[r2SCAN] La1 Mn2 Si2 [I4/mmm] (remark: doubtful): largest local spin magnetic moment μ_spin = 2.508 μ_B [expt.: ordered moment = 2.4 μB (for Mn, 2 K, neutron diffraction)]
[HSE06] Br2 Cl4 K2 Mn1 [I4/mmm], under biaxial strain of +2.4% in the (001) plane, other dimensions fixed: largest local spin magnetic moment μ_spin = 3.335 μ_B, strain energy = 2.649 meV per atom, mean in-plane normal stress in the tension-positive convention = 0.573 GPa
[SCAN+rVV10] CoNbO3 [R-3] (remark: not the ground state): largest local spin magnetic moment μ_spin = 2.047 μ_B
[HSEsol] NiGaO3 [P63/mmc], +1% biaxial strain in the (11-20) plane: largest local spin magnetic moment μ_spin = 0.942 μ_B, strain energy = -55.22 meV per atom, mean in-plane normal stress in the tension-positive convention = -4.730 GPa